DFT results

Crystal & Space group & System & Functional & Remark & Result & measured \\
\hline
cubic AlLaO3 & - & on the lattice of YAlO3 & DFT-PBE & - & theoretical smallest direct gap 3.678 eV & unstrained AlLaO3 (R-3c): band gap 5.6 eV (single crystal, optical measurement) \\
Sc3In3B2N8 & #156 & - & DFT-PBE & - & mean atomic volume 13.2 A^3/atom & - \\
TiZrSiGe & #6 & at 3 GPa & MACE-MPA-0 (machine-learned potential) & - & mean atomic volume 16.6 A^3/atom & - \\
SnSiO4 & C2 & -0.8% uniaxial strain along [010] & DFT (LDA) & - & mean atomic volume 15.7 A^3/atom & - \\
S & #55 & +2% uniaxial strain along [001] & PBE+D3(BJ) & - & mean atomic volume 20.9 A^3/atom & unstrained S (Fddd): volume 26.15 Å³/atom (293 K, diffraction) \\
ordered Ga0.5Al0.5P & #160 & +2% biaxial strain in the (11-20) plane & PBE+D3(BJ) & doubtful & conduction-band effective mass 0.41 m₀ & - \\
AlSb & #205 & - & PBE+D4 & - & mean atomic volume 26.4 A^3/atom & AlSb (F-43m): volume 28.86 Å³/atom (diffraction) \\
willemite-II Si3N4 & I-43d & - & RPBE & doubtful: it includes the strain energy of another functional's geometry & formation enthalpy -0.90 eV atom⁻¹ & Si3N4 (P63): formation enthalpy -828 kJ/mol, or -1.226 eV/atom (powder, 298.15 K, fluorine combustion calorimetry) \\